Pb2SnTiO6 (P4mm); HSE06; calculated band gap: 2.9 eV
ordered Si0.125Ge0.875 (P-43m, no. 215), (111) biaxial strain, ε = -0.8%; PBEsol (remark: without LO-TO splitting); highest-frequency Γ mode without LO–TO splitting: 388 cm^-1
Ba1 Mn1 S3 (P63/mmc, no. 194); r2SCAN (remark: doubtful); average DOS within approximately ±0.2 eV of the Fermi level: 0.035 states/eV per atom; spin polarization near E_F: -35.25 %
CoNi7SiGe7 (Cm), +2.25% biaxial strain in the (100) plane; PBEsol; unit-cell edge length a: 10.34 Å; b: 6.921 Å; unit-cell edge length c: 5.887 Å; ρ: 7.935 g/cc; mean nearest-neighbour distance: 2.322 Å; minimum distance from Ni to its nearest neighbors: 2.266 Å
Y2GaAlN4 (Pmm2); mBJ; calculated direct gap E_g,dir: 2.572 eV
Cu1 Se1 (F-43m, no. 216); r2SCAN; formation energy per atom: -0.2 eV atom⁻¹; vs experiment: Cu1 Se1 (P63/mmc): formation enthalpy -41 kJ/mol (298 K, thermochemical tables)
Ce1 Cu9 Mg2 (P63/mmc, no. 194); MACE-MPA-0 (machine-learned potential); volume: 15 Å3/atom
Cl4 Cu1 Y1 (P2/m, no. 10); LDA (remark: doubtful); effective mass of electrons: 1.46 m_0
Al1 As2 B3 N6 (P3m1, no. 156), external pressure of 2 GPa; r2SCAN+D3(BJ); unit-cell edge length a: 2.640 Å; unit-cell edge length c: 20.41 Å; ρ: 3.952 g/cc; mean nearest-neighbour distance: 1.751 Å; minimum distance from B to its nearest neighbors: 1.524 Å; maximum distance from B to its first-shell neighbors: 1.525 Å
In1 N6 Sc5 (P2/m, no. 10); PET-OMAD-S (machine-learned potential); volume: 11 Å3/atom
Cr2 Ge6 Ti1 (C222, no. 21); PBE; formation energy per atom: -0.1 eV atom⁻¹
HfSn2SiO8 (Pm); MACE-MPA-0 (machine-learned potential); formation energy per atom: -2.4 eV atom⁻¹
Ba1 Ca1 O6 Zr2 (Imm2, no. 44), uniaxial strain ε = -0.75% along [100]; PBE; elastic strain energy: 0.581 meV atom⁻¹; uniaxial stress σ (positive in tension): -1.574 GPa
bcc As; PBE+D3(BJ); average DOS within approximately ±0.4 eV of the Fermi level: 0.521 states/eV per atom; energy difference ΔE with respect to the Pm-3m phase: 304.7 meV atom⁻¹
In2PI (P-6m2), at 1 GPa; rev-vdW-DF2; calculated direct gap E_g,dir: 0.256 eV
scheelite-type KTcO4, external pressure of 9 GPa; MACE-MPA-0 (machine-learned potential); minimum optical phonon frequency ω_min at the Γ point (imaginary modes negative): 76.64 cm^-1
ordered Hf0.5Ti0.5N (P-6m2, no. 187), +2% strain along the [1-100] axis, no transverse cell relaxation; r2SCAN+rVV10; average DOS within approximately ±0.2 eV of the Fermi level: 0.259 states/eV per atom
monoclinic Ni3Se4, (010) plane strained biaxially by +4.5%, remaining dimensions unchanged; SevenNet-0 (machine-learned potential); elastic strain energy: 32.90 meV atom⁻¹; mean in-plane stress σ_∥ (positive = tensile): 6.270 GPa
ordered W0.5Mo0.5O3 (Amm2, no. 38), under +3.38% shear between [010] and [001]; r2SCAN+rVV10; calculated direct gap E_g,dir: 1.852 eV
Al1 Cu2 Ga1 O4 (P2/m, no. 10); PBE+D2 (remark: doubtful); hole effective mass m_h* harmonically averaged over directions: 1.093 m_0
ordered GeS0.5Se1.5 (C2, no. 5), (100) biaxial strain, ε = +2%; SevenNet-0 (machine-learned potential); elastic strain energy: 0.861 meV atom⁻¹; mean in-plane stress σ_∥ (positive = tensile): 0.241 GPa
CoPdGe2 (P21); LDA; formation energy per atom: -0.2 eV atom⁻¹
Zn2SnSiO6 (R3), -2.4% biaxial strain in the (0001) plane; PBE0@PBE; calculated band gap: 5.4 eV
Al2 B2 N3 Sb1 (P-6m2, no. 187); rev-vdW-DF2; volume: 14 Å3/atom